Simulation summary

cubic Sr2CdH6 [Fm-3m, no. 225] by DFT (PBEsol) → volume 12.4 A^3/atom
monoclinic In2Ga2AlAs2Sb3 [Cm, no. 8] by PBEsol+D3(BJ) (remark: doubtful: it includes the strain energy of another functional's geometry) → mixing energy relative to Ga4AlAs2Sb3 and In4AlAs2Sb3 in the Cm structure 1.603 meV atom⁻¹
tetragonal AgMn2InTe4 [I-42m, no. 121], +1.5% isotropic strain within the (001) plane by DFT (PBEsol) → net magnetization 0.00 μ_B/atom
cubic IrSbSe [P213, no. 198], at the lattice parameters of IrSbS by evGW0@r²SCAN → calculated energy band gap 1.34 eV
orthorhombic TiO2 [Pmmn, no. 59] by DFT (PBEsol) → volume 11.6 A^3/atom; vs measured: TiO2 (P42/mnm): volume 10.39 Å³/atom (diffraction)
CdInGaSe2Te2 [C2], at 2 GPa by HSEsol → calculated energy band gap 1.81 eV
hexagonal Mo2Al2C [P63/mmc, no. 194] by HSE06 hybrid DFT → electronic density of states near the Fermi level (within about 0.2 eV) 0.244 states/eV per atom
rhombohedral AcRhH6 [R-3m, no. 166], (0001) plane strained biaxially by -3%, remaining dimensions unchanged by WC → calculated energy band gap 2.10 eV
Ag3BiS4 [C2/m] by LAK (remark: doubtful: it includes the strain energy of another functional's geometry) → heat of formation -0.17 eV atom⁻¹
cubic Co2AlSi [Fm-3m, no. 225], +1.6% isotropic strain within the (110) plane by r2SCAN meta-GGA → electronic density of states near the Fermi level (within about 0.2 eV) 0.257 states/eV per atom, mean carrier speed at the Fermi energy 7.064 10⁵ m/s, spin polarization around the Fermi energy 52.57 %, maximum spin magnetic moment on a single atom 0.753 μB, strain energy E_s 6.965 meV atom⁻¹, mean in-plane stress (negative in compression) 6.251 GPa
trigonal RbYTe2 [P-3m1, no. 164] by HSE06 hybrid DFT → calculated minimum direct band gap 2.524 eV
tetragonal CdPbN2 [I-42d, no. 122] by r2SCAN meta-GGA (remark: without LO-TO splitting) → highest Γ-point phonon frequency 544 cm-1
rhombohedral ordered InAs0.8Sb0.2 [R3m, no. 160] by PET-OMAD-S (machine-learned potential) → elastic stiffness constant C44 20.40 GPa, ν_VRH 0.297, hardness (Vickers, empirical estimate) 3.474 GPa, longitudinal wave speed c_L in a polycrystal 3.770 km s⁻¹, isotropic aggregate V_S 2.026 km s⁻¹, elastic Debye temperature θ_D 218.0 K
V4Cr2N3 [C2] by r2SCAN meta-GGA → volume 10.0 A^3/atom
tetragonal IrPt4 [I4/m, no. 87], ε_[110] = -2%, uniaxial by HSE06 hybrid DFT → calculated energy band gap 0.00 eV
tetragonal Ti3PdAg2 [P4/mmm, no. 123] by DFT-LDA (remark: doubtful: it includes the strain energy of another functional's geometry) → heat of formation -0.14 eV atom⁻¹